formula; space group; system; method; remark; result; experimental value
TmPt2; Fd-3m; -; MACE-MPA-0 (a learned potential that was trained on PBE), at its own relaxed structure and not DFT's; -; formation energy -1.1 eV per atom; -
santarosaite (copper metaborate); -; -; BLYP; of the electrons alone, at long wavelengths; "refractive index 2.25; birefringence 0.192"; refractive index 1.75 (at 589 nm), size of the birefringence 0.0031 (at 800 nm, 293 K, static birefringence at the 1.55 eV probe energy)
C15 ZrV2; #227; -; PBE+D3; -; formation energy 0.1 eV per atom; -
Li2ZnSnSe4; #7; at the r²SCAN equilibrium geometry; G₀W₀@r2SCAN, plus r2SCAN's shift by spin-orbit coupling; -; calculated least direct gap 3.01 eV; band gap 2.0 eV (powder, diffuse reflectance)
double perovskite Ba2MgWO6; Fm-3m; -; PBE; the highest polar mode's; TO phonon at Γ 568 cm⁻¹; -
Mn3Al2Si3O12; Ia-3d; -; vdW-DF2; -; spin moment of Mn 4.27 μB; -
cubic cesium hexabromostannate; -; -; r2SCANh; -; volume 37 Å³ per atom; -
mercurous chloride (HgCl); #139; -; HSE06; -; calculated least direct gap 4.37 eV; -
neodymium ditelluride (NdTe2); #129; -; r2SCAN+rVV10; -; formation energy -1.5 eV per atom; -
2-manganese tetraphosphide; -; -; PBEsol; -; spin moment of Mn 0.00 μB; -
CaMg2Bi2; #164; -; AM05; -; volume 30 Å³ per atom; volume 29.76 Å³/atom (diffraction)
Cu; Fm-3m; -; vdW-DF3-opt2; -; "elastic constant C33 187 GPa; elastic constant C44 81.2 GPa; elastic constant C66 81.2 GPa"; C44 75.6 GPa (single crystal, 293 K, adiabatic), C66 75.2 GPa (single crystal)